Computed values

Compound	Symmetry	System	experimental value	Functional	Cell volume per atom [Å³ per atom]
rhombohedral BiAlO3	R3c	-	-	GGA-PBEsol	11.0
YNbO4	Cmc21	-	YNbO4 (C2/c): volume 12.22 Å³/atom (diffraction)	TM	13.0
NbZr2	P6/mmm	-	-	HSE	20.9
Be1 Se1 Te1 Zn1	Pmm2	ε_[001] = +3.6%, uniaxial	-	SCAN	22.6